stannite HgCu2GeS4 [I-42m, tetragonal], (110) in-plane biaxial strain of +0.5%; GAM; energy relative to the unstrained cell 0.249 meV/atom; mean in-plane stress, positive in tension 0.516 GPa
monoclinic Al2Ga4N4SbP [Cm, monoclinic]; N12; volume 14.1 Å³ per atom
LaYCdZn [P4mm]; MACE-MPA-0 (machine-learned potential) (remark: without LO-TO splitting); highest zone-center phonon frequency 124 cm⁻¹
tetragonal FeLa3Ge [P4mm, tetragonal]; PBEsol; computed band gap 0.00 eV
tetragonal CuLiH [P4/mmm, tetragonal]; HSE06; formation energy 0.05 eV per atom
cubic MgSr7Si4 [P-43m, cubic]; PBEsol (remark: doubtful: the cell and its end members may not have kept one structure); energy of mixing from Mg2Si and Sr2Si in the Fm-3m structure 36.70 meV/atom
monoclinic Ga2B2AsP3 [Pm, monoclinic]; SevenNet-l3i5 (machine-learned potential) (remark: without LO-TO splitting); highest zone-center phonon frequency 687 cm⁻¹
Cd2Sn2As2BiSb [C2], +2.4% uniaxial strain along [100], other dimensions held; PBE0; computed band gap 0.51 eV
rhombohedral Sb, (10-10) in-plane biaxial strain of +1.5%; PET-OMAD-S (machine-learned potential); energy relative to the unstrained cell 2.792 meV/atom; mean in-plane stress, positive in tension 0.995 GPa
monoclinic In4MgCaO8 [Pm, monoclinic]; r2SCAN+D4; mean electron effective mass 0.29 electron masses
ScGe2TaO8 [I-4m2]; r²SCAN; volume 11.2 Å³ per atom
tetragonal Cu2BaO2 [I41/amd, tetragonal]; PBEsol; lattice constant a 5.671 Å; lattice constant c 9.973 Å; density 6.138 g/cm³; mean distance to the nearest neighbour 1.978 Å; mean distance from Ba to its 6 nearest neighbours 2.755 Å [measured: a = 5.722, c = 10.064 Å (diffraction)]
InGa2P3 [I-4m2]; r²SCAN; volume 22.0 Å³ per atom
orthorhombic Ag2PtCo3Sc2 [Fmmm, orthorhombic]; r2SCAN+rVV10 (remark: doubtful: the cell and its end members may not have kept one structure); energy of mixing from ScPt2Ag and ScCo2Ag in the P4/mmm structure 14.71 meV/atom
triclinic Tl2SiSe3 [P-1, triclinic], under biaxial strain of -2.4% in the (001) plane, other dimensions fixed; HSE06; computed band gap 2.23 eV [measured: unstrained Tl2SiSe3 (phase not stated): band gap = 2.1 eV]
tetragonal Cu3Ge [I4/mmm, tetragonal]; HSE06; volume 12.8 Å³ per atom